DFT results

## zinc aluminate spinel
MACE-MPA-0 (machine-learned potential) results
volume: 9.8 Å³ per atom
experimental value: volume = 9.44 Å³/atom (diffraction)